Simulation summary

BEEF-vdW run on monoclinic WP₂, Pᵢ⁰, 36-atom cell finished: density of states N(E) averaged over approximately EF ± 0.4 eV = 0.320 states/eV per atom
vdW-DF3-opt1 run on La₂GeI₂, Br_I in a sheet, 1 in 14 (remark: doubtful: it includes the strain energy of another functional's geometry) finished: substitution energy E_sub = -0.5 eV
vdW-DF-cx run on Pt2AuAg3 (space group P-3m1), (0001) surface, 21.2 Å film (remark: doubtful: it includes the strain energy of another functional's geometry) finished: specific surface energy = 1.5 J m-2
BLYP run on SrSc2O4 (space group Cmcm), neutral Sc vacancy, 42-atom cell finished: net spin magnetization integrated over the cell = 2.997 μ_B, highest spin moment of any atom = 0.584 μ_B
MS0 run on NbS₂Br₂, nanosheet finished: E_vac − E_CBM = 3.8 eV
hybrid DFT (HSE06) run on tetragonal ScRuPtSn (space group I4̄m2, No. 119), Sc_Sn⁰, 32-atom cell finished: density of states N(E) averaged over approximately EF ± 0.4 eV = 0.214 states/eV per atom
hybrid DFT (HSE06) run on Nb5GaSb2 (space group C2/c) finished: density of states N(E) averaged over approximately EF ± 0.4 eV = 0.407 states/eV per atom
DFT (PBEsol) run on C14 MgIr₂, Va_Ir⁰ (12-fold site), 36-atom cell finished: density of states N(E) averaged over approximately EF ± 0.4 eV = 0.705 states/eV per atom
HSEsol+SOC run on BaSrCu₂Si₂, slab cut parallel to the (112̄0) plane, about 8 Å thick, with Ca for the outermost Ba finished: E_vac − E_CBM = 3.7 eV
DFT (r2SCAN) run on HfNiP (space group Pnma), neutral P vacancy, 24-atom cell, from the pure elements finished: ΔEf = 3.5 eV
MVS run on Mg2Pd4AuBi (space group R-3m), (11-20) surface, 11.3 Å film finished: workfunction = 4.3 eV
vdW-DF2 run on Co7Ag5Cu2 (space group P3m1), Ni substituting for Co (site 1 of 7), 3.57% Ni finished: density of states N(E) averaged over approximately EF ± 0.4 eV = 0.753 states/eV per atom, spin polarization ratio near the Fermi energy = -60.16 %, net spin magnetization integrated over the cell = 46.45 μ_B, highest spin moment of any atom = 1.739 μ_B
r2SCAN+rVV10 run on (010) monoclinic BaCF surface (space group C2/m, No. 12), 8.7 Å film finished: ionization energy = 4.2 eV
hybrid DFT (HSE06) run on (100) tetragonal BaScSn surface (space group P4/nmm, No. 129), 5.0 Å film finished: theoretical band gap = 0.0 eV
hybrid DFT (HSE06) run on tetragonal Cu₂TlAlSe₄ (space group I4̄2m, No. 121), Cd_Cu, 1 in 8 finished: theoretical largest energy gap near the Fermi level = 0.724 eV, theoretical E_LUMO − E_HOMO = 0.000 eV
hybrid DFT (HSE06) run on rhombohedral Ca₂Ni₆GeC (space group R3̄m, No. 166), Co_Ni, 1 in 24 finished: density of states N(E) averaged over approximately EF ± 0.4 eV = 0.317 states/eV per atom
hybrid DFT (HSE06) run on (112̄0) rhombohedral RaRhF₆ surface (space group R3̄m, No. 166), 7.6 Å film finished: highest spin moment of any atom = 0.669 μ_B
HSE06+D3(BJ) run on 2H-TaSe₂ (space group P6₃/mmc, No. 194), Gd_Ta, 1 in 8 finished: density of states N(E) averaged over approximately EF ± 0.4 eV = 0.214 states/eV per atom, spin polarization ratio near the Fermi energy = -15.21 %, net spin magnetization integrated over the cell = 5.024 μ_B, highest spin moment of any atom = 7.046 μ_B
rVV10 run on monoclinic W₂SeTe₃ (space group Pm, No. 6), nanosheet, 4 layers finished: density of states N(E) averaged over approximately EF ± 0.2 eV = 0.222 states/eV per atom
DFT (r2SCAN) run on tetragonal CaRh₂GaSi (space group I4mm, No. 107), As_Si, 1 in 5 finished: density of states N(E) averaged over approximately EF ± 0.4 eV = 0.367 states/eV per atom
hybrid DFT (HSE06) run on RbSbO2 (space group C2/c) finished: unit-cell parameter a = 8.041 Å, b-axis length = 9.371 Å, c = 5.579 Å
DFT (r2SCAN) run on HfZrAg (space group P4/nmm), neutral Zr vacancy, 24-atom cell finished: average nearest-neighbor outward relaxation at the defect site = -0.020 Å, maximum atomic displacement in the host lattice = 0.099 Å
DFT (r2SCAN) run on ScNiSn (space group F-43m) finished: unit-cell parameter a = 6.138 Å, density ρ = 6.385 g/cc, nearest-neighbor distance averaged over all atoms = 2.658 Å, minimum nearest-neighbour distance = 2.658 Å
DFT (PBEsol) run on monoclinic Cd₃Hg₅Te₈ (space group Cm, No. 8), Hᵢ⁰, 32-atom cell, from the pure elements finished: ΔEf = 1.2 eV
DFT (PBEsol) run on monoclinic LuHOSe (space group P2₁/m, No. 11) finished: Hill shear modulus = 28.88 GPa, Young's modulus (Voigt–Reuss–Hill average) = 76.28 GPa, Poisson's ratio (Voigt–Reuss–Hill average) = 0.321, polycrystalline longitudinal sound velocity = 3.880 km/s, transverse acoustic velocity vT in polycrystalline form = 1.993 km/s
r2SCAN+rVV10 run on (001) triclinic LaNiCu₂ surface (space group P1̄, No. 2), 18.0 Å film finished: workfunction = 4.1 eV
DFT (r2SCAN) run on (110) orthorhombic ZrTa₃Ga₂ surface (space group Fmm2, No. 42), 6.7 Å film finished: density of states N(E) averaged over approximately EF ± 0.2 eV = 0.838 states/eV per atom
HSE06+D3 run on trigonal Lu₂CAt₂ (space group P3̄m1, No. 164), nanosheet, 2 layers finished: theoretical Eg^dir = 1.782 eV
HSE06+D3 run on rhombohedral HfSe₂ (space group R3̄m, No. 166) finished: theoretical Eg^dir = 2.217 eV; vs experimental value: HfSe2 (1T, P-3m1): smallest direct gap 2.02 eV (reflectivity)
TASK run on tetragonal LaBiO₂Br₂ (space group P4mm, No. 99) finished: photon energy at which the absorption coefficient reaches 10 μm⁻¹ = 4.804 eV, R at 589 nm = 13.59 %, RI at 589 nm = 2.168, extinction coefficient k at 589 nm = 0.000, RI at 193 nm = 2.694, extinction coefficient k at 193 nm = 1.125
DFT (PBEsol) run on orthorhombic Co₂Pt₂Cu (space group Imm2, No. 44) finished: E_form = 0.0 eV per atom
PET-OMat-S (machine-learned potential) run on rhombohedral Sr₂IrZn (space group R3m, No. 160), Zr_Sr (site 1 of 2), 1 in 14 finished: substitution energy E_sub = 0.4 eV